Calculated properties

| Formula | Space group | System | Method | Result | measured |
|---|---|---|---|---|---|
| SO<sub>2</sub> (sulfur dioxide) | #41 | - | HSE06+D3 | cell parameter a 6.098 Å; lattice parameter b 5.954 Å; length of lattice vector c 6.277 Å; crystallographic density D<sub>x</sub> 1.867 g/cm³; average nearest-neighbor distance ⟨d<sub>NN</sub>⟩ 1.423 Å; shortest S–X distance (X in the first shell) 1.423 Å | a = 6.07, b = 5.94, c = 6.14 Å (143 K, diffraction, on the paper's own axes); SO2 (phase not stated): density 1.928 g/cm³ (82 K) |
| CoZrSi | #62 | (100) biaxial strain, ε = +3% | DFT-r2SCAN | cell parameter a 6.334 Å; lattice parameter b 3.961 Å; length of lattice vector c 7.286 Å; crystallographic density D<sub>x</sub> 6.476 g/cm³; average nearest-neighbor distance ⟨d<sub>NN</sub>⟩ 2.465 Å; shortest Co–X distance (X in the first shell) 2.307 Å | - |
| Al<sub>2</sub>CoFe<sub>4</sub> | #166 | at a pressure of 2 GPa | DFT-PBEsol | cell parameter a 3.948 Å; length of lattice vector c 17.25 Å; crystallographic density D<sub>x</sub> 7.197 g/cm³; average nearest-neighbor distance ⟨d<sub>NN</sub>⟩ 2.383 Å; shortest Al–X distance (X in the first shell) 2.426 Å; d<sub>max</sub> from Al to its first coordination shell 2.822 Å | - |
| AgOsTaO<sub>6</sub> | #149 | (0001) biaxial strain, ε = +1% | DFT-r2SCAN | cell parameter a 5.280 Å; length of lattice vector c 4.752 Å; crystallographic density D<sub>x</sub> 8.323 g/cm³; average nearest-neighbor distance ⟨d<sub>NN</sub>⟩ 2.004 Å; shortest Ag–X distance (X in the first shell) 2.371 Å; d<sub>max</sub> from Ag to its first coordination shell 2.371 Å | - |
| ordered Ga<sub>0.25</sub>Al<sub>0.75</sub>As | #160 | - | DFT-PBEsol | cell parameter a 4.015 Å; length of lattice vector c 39.32 Å; crystallographic density D<sub>x</sub> 4.088 g/cm³; average nearest-neighbor distance ⟨d<sub>NN</sub>⟩ 2.457 Å; shortest Ga–X distance (X in the first shell) 2.454 Å; d<sub>max</sub> from Ga to its first coordination shell 2.458 Å | - |
| BaSr3Zr4O12 | P-42m | +1% biaxial strain in the (001) plane | DFT-r2SCAN | cell parameter a 5.877 Å; length of lattice vector c 8.342 Å; crystallographic density D<sub>x</sub> 5.515 g/cm³; average nearest-neighbor distance ⟨d<sub>NN</sub>⟩ 2.214 Å; shortest Zr–X distance (X in the first shell) 2.070 Å; d<sub>max</sub> from Zr to its first coordination shell 2.117 Å | - |
| ordered Ti<sub>2</sub>MnRh<sub>2</sub>AuAl<sub>1.5</sub>Ga<sub>0.5</sub> | #42 | uniaxial [010] strain of -1.5% | DFT-r2SCAN | cell parameter a 8.480 Å; lattice parameter b 8.366 Å; length of lattice vector c 12.72 Å; crystallographic density D<sub>x</sub> 9.257 g/cm³; average nearest-neighbor distance ⟨d<sub>NN</sub>⟩ 2.581 Å; shortest Al–X distance (X in the first shell) 2.574 Å | - |
| W<sub>2</sub>N<sub>3</sub>I<sub>3</sub> | #6 | - | r2SCAN+rVV10 | cell parameter a 4.907 Å; lattice parameter b 3.129 Å; length of lattice vector c 12.38 Å; crystallographic density D<sub>x</sub> 6.912 g/cm³; average nearest-neighbor distance ⟨d<sub>NN</sub>⟩ 2.309 Å; lattice parameter β (conventional cell) 92.99 ° | - |
| Cr2ZnC | R-3m | - | DFT-r2SCAN | cell parameter a 2.815 Å; length of lattice vector c 19.10 Å; crystallographic density D<sub>x</sub> 6.896 g/cm³; average nearest-neighbor distance ⟨d<sub>NN</sub>⟩ 2.121 Å | - |
| V<sub>3</sub>BaO<sub>8</sub> | #11 | - | DFT-r2SCAN | cell parameter a 7.428 Å; lattice parameter b 5.538 Å; length of lattice vector c 8.217 Å; crystallographic density D<sub>x</sub> 4.299 g/cm³; average nearest-neighbor distance ⟨d<sub>NN</sub>⟩ 1.765 Å; lattice parameter β (conventional cell) 107.2 ° | a = 7.432, b = 5.549, c = 8.2 Å (monoclinic, powder XRD, on the paper's own axes) |
| MnSr<sub>3</sub>N<sub>3</sub> | #176 | (0001) biaxial strain, ε = +1% | DFT-r2SCAN | cell parameter a 7.746 Å; length of lattice vector c 5.227 Å; crystallographic density D<sub>x</sub> 4.400 g/cm³; average nearest-neighbor distance ⟨d<sub>NN</sub>⟩ 2.131 Å; shortest Sr–X distance (X in the first shell) 2.653 Å; d<sub>max</sub> from Sr to its first coordination shell 2.913 Å | unstrained MnSr3N3 (P63/m): a = 7.642 Å |
| Cu6GaSb | Pmm2 | - | DFT-r2SCAN | cell parameter a 4.211 Å; lattice parameter b 5.488 Å; length of lattice vector c 4.610 Å; crystallographic density D<sub>x</sub> 8.927 g/cm³; average nearest-neighbor distance ⟨d<sub>NN</sub>⟩ 2.579 Å; shortest Ga–X distance (X in the first shell) 2.578 Å | - |
| NbW2Mo8 | C2/m | -1.2% biaxial strain in the (001) plane | DFT-r2SCAN | cell parameter a 12.91 Å; lattice parameter b 4.426 Å; length of lattice vector c 6.953 Å; crystallographic density D<sub>x</sub> 11.79 g/cm³; average nearest-neighbor distance ⟨d<sub>NN</sub>⟩ 2.702 Å; shortest Nb–X distance (X in the first shell) 2.731 Å | - |
| GeWF<sub>6</sub> | #148 | - | DFT-PBEsol | cell parameter a 5.330 Å; length of lattice vector c 15.16 Å; crystallographic density D<sub>x</sub> 4.948 g/cm³; average nearest-neighbor distance ⟨d<sub>NN</sub>⟩ 1.995 Å | - |
| ordered Ba<sub>0.5</sub>Sr<sub>0.5</sub>Co<sub>2</sub>P<sub>4</sub> | #123 | - | DFT-r2SCAN | cell parameter a 6.577 Å; length of lattice vector c 5.422 Å; crystallographic density D<sub>x</sub> 5.015 g/cm³; average nearest-neighbor distance ⟨d<sub>NN</sub>⟩ 2.303 Å; shortest P–X distance (X in the first shell) 2.158 Å; d<sub>max</sub> from P to its first coordination shell 2.271 Å | - |
| SnPb<sub>5</sub>S<sub>5</sub>Se | #6 | uniaxial [100] strain of -1% | DFT-HSE06 | cell parameter a 7.285 Å; lattice parameter b 4.229 Å; length of lattice vector c 10.43 Å; crystallographic density D<sub>x</sub> 7.206 g/cm³; average nearest-neighbor distance ⟨d<sub>NN</sub>⟩ 2.873 Å; shortest Se–X distance (X in the first shell) 3.018 Å | - |
| GaIrCaSrO<sub>6</sub> | #8 | - | DFT-r2SCAN | cell parameter a 9.487 Å; lattice parameter b 5.477 Å; length of lattice vector c 5.548 Å; crystallographic density D<sub>x</sub> 6.884 g/cm³; average nearest-neighbor distance ⟨d<sub>NN</sub>⟩ 2.055 Å; lattice parameter β (conventional cell) 125.6 ° | - |
| GaY | #63 | uniaxial [100] strain of -2% | DFT-r2SCAN | cell parameter a 4.252 Å; lattice parameter b 10.89 Å; length of lattice vector c 4.095 Å; crystallographic density D<sub>x</sub> 5.558 g/cm³; average nearest-neighbor distance ⟨d<sub>NN</sub>⟩ 2.821 Å; shortest Ga–X distance (X in the first shell) 2.607 Å | GaY (Cmcm): a = 4.302, b = 10.86, c = 4.073 Å (diffraction, on the paper's own axes) |
| C14H8Se2 | Pbca | at 4 GPa | HSE06+D3 | cell parameter a 6.227 Å; lattice parameter b 8.421 Å; length of lattice vector c 17.51 Å; crystallographic density D<sub>x</sub> 2.417 g/cm³; average nearest-neighbor distance ⟨d<sub>NN</sub>⟩ 1.224 Å; shortest Se–X distance (X in the first shell) 1.864 Å | C14H8Se2 (Pbca): a = 6.542, b = 9.1, c = 19.268 Å (293 K, diffraction, on the paper's own axes) |
| PbHfO<sub>3</sub> (lead hafnate) | #99 | - | DFT-r2SCAN | cell parameter a 4.111 Å | - |
| Co<sub>3</sub>MoW<sub>2</sub> | #25 | (010) biaxial strain, ε = +1.2% | DFT-r2SCAN | cell parameter a 2.703 Å; lattice parameter b 3.476 Å; length of lattice vector c 8.338 Å; crystallographic density D<sub>x</sub> 13.57 g/cm³; average nearest-neighbor distance ⟨d<sub>NN</sub>⟩ 2.550 Å; shortest Mo–X distance (X in the first shell) 2.608 Å | - |
| CrInO<sub>2</sub> | #12 | (010) biaxial strain, ε = +0.75% | DFT-r2SCAN | cell parameter a 5.189 Å; lattice parameter b 2.990 Å; length of lattice vector c 6.806 Å; crystallographic density D<sub>x</sub> 6.457 g/cm³; average nearest-neighbor distance ⟨d<sub>NN</sub>⟩ 2.072 Å; shortest In–X distance (X in the first shell) 2.273 Å | - |
| Ag<sub>2</sub>BaGeS<sub>3</sub>Se | #4 | (100) biaxial strain, ε = -2% | DFT-HSE06 | cell parameter a 7.367 Å; lattice parameter b 6.671 Å; length of lattice vector c 8.018 Å; crystallographic density D<sub>x</sub> 5.064 g/cm³; average nearest-neighbor distance ⟨d<sub>NN</sub>⟩ 2.415 Å; shortest Se–X distance (X in the first shell) 2.351 Å | - |
| Pt<sub>2</sub>NbSe<sub>4</sub>Te<sub>2</sub> | #8 | uniaxial [010] strain of -1% | r2SCAN+rVV10 | cell parameter a 19.16 Å; lattice parameter b 3.667 Å; length of lattice vector c 6.088 Å; crystallographic density D<sub>x</sub> 8.185 g/cm³; average nearest-neighbor distance ⟨d<sub>NN</sub>⟩ 2.548 Å; shortest Se–X distance (X in the first shell) 2.445 Å | - |
| Ni<sub>2</sub>PtTiSi<sub>4</sub> | #6 | uniaxial [001] strain of -1% | DFT-r2SCAN | cell parameter a 5.435 Å; lattice parameter b 3.430 Å; length of lattice vector c 5.886 Å; crystallographic density D<sub>x</sub> 7.155 g/cm³; average nearest-neighbor distance ⟨d<sub>NN</sub>⟩ 2.344 Å; shortest Si–X distance (X in the first shell) 2.276 Å | - |
| YNiAl2 | Cmcm | - | DFT-PBEsol | cell parameter a 4.019 Å; lattice parameter b 10.14 Å; length of lattice vector c 6.813 Å; crystallographic density D<sub>x</sub> 4.821 g/cm³; average nearest-neighbor distance ⟨d<sub>NN</sub>⟩ 2.529 Å | - |
| CaGe<sub>2</sub>O<sub>5</sub> | #2 | (001) biaxial strain, ε = -0.75% | DFT-HSE06 | cell parameter a 5.415 Å; lattice parameter b 5.479 Å; length of lattice vector c 6.910 Å; crystallographic density D<sub>x</sub> 4.867 g/cm³; average nearest-neighbor distance ⟨d<sub>NN</sub>⟩ 1.831 Å; shortest O–X distance (X in the first shell) 1.742 Å | CaGe2O5 (P-1): c = 6.862 Å (powder X-ray diffraction, on the paper's own axes); unstrained CaGe2O5 (phase not stated): density 4.86 g/cm³ |
| ordered Hg<sub>0.4</sub>Zn<sub>0.6</sub>Te | #119 | - | DFT-r2SCAN | cell parameter a 4.437 Å; length of lattice vector c 31.73 Å; crystallographic density D<sub>x</sub> 6.570 g/cm³; average nearest-neighbor distance ⟨d<sub>NN</sub>⟩ 2.710 Å; shortest Te–X distance (X in the first shell) 2.659 Å; d<sub>max</sub> from Te to its first coordination shell 2.826 Å | - |
| BaHgAsF | P4/nmm | at 1.5 GPa | DFT-r2SCAN | cell parameter a 4.458 Å; crystallographic density D<sub>x</sub> 7.884 g/cm³; average nearest-neighbor distance ⟨d<sub>NN</sub>⟩ 2.725 Å; shortest Ba–X distance (X in the first shell) 2.645 Å; d<sub>max</sub> from Ba to its first coordination shell 2.645 Å; ΔV/V<sub>0</sub> -2.863 % | - |
| Pt<sub>4</sub>Cr | #2 | (100) biaxial strain, ε = -1.2% | DFT-PBEsol | cell parameter a 3.813 Å; lattice parameter b 4.741 Å; length of lattice vector c 4.723 Å; crystallographic density D<sub>x</sub> 19.33 g/cm³; average nearest-neighbor distance ⟨d<sub>NN</sub>⟩ 2.680 Å; shortest Pt–X distance (X in the first shell) 2.676 Å | - |
| WNb<sub>3</sub>Ta<sub>4</sub> | #123 | - | DFT-r2SCAN | cell parameter a 3.280 Å; length of lattice vector c 13.19 Å; crystallographic density D<sub>x</sub> 13.89 g/cm³; average nearest-neighbor distance ⟨d<sub>NN</sub>⟩ 2.832 Å; shortest W–X distance (X in the first shell) 2.804 Å; d<sub>max</sub> from W to its first coordination shell 2.804 Å | - |
| Nb3Mo2CrC2N4 | Cm | - | DFT-r2SCAN | cell parameter a 12.39 Å; lattice parameter b 2.899 Å; length of lattice vector c 7.568 Å; crystallographic density D<sub>x</sub> 8.081 g/cm³; average nearest-neighbor distance ⟨d<sub>NN</sub>⟩ 2.144 Å; lattice parameter β (conventional cell) 114.4 ° | - |